compound, space group, case, method, remark, result, experiment
tetragonal Ga2Te5, "I4/m, tetragonal", -, DD-RSH-CAM, -, theoretical widest band gap in the vicinity of the Fermi level 1.598 eV; theoretical energy gap between occupied and unoccupied states 1.598 eV, "Ga2Te5 (I4/m): smallest direct gap = 1.36 eV (film, optical absorption corrected for scattering)"
monoclinic ordered Mg0.25Zn0.75WO4, "P2, monoclinic", "point defect Mg_i^{0}, calculated in a cell of 24 atoms", r²SCAN, doubtful, maximum site-projected spin moment 0.366 Bohr magnetons, -
BaSr2Zn, P4/mmm, "(110) surface, 5.6 Å film", HSE, doubtful: it includes the strain energy of another functional's geometry, surface energy 0.35 J/m^2, -
triclinic ordered KSbS0.5Se1.5, "P1, triclinic", -, r²SCAN, -, formation energy from the elements -0.83 eV/atom, -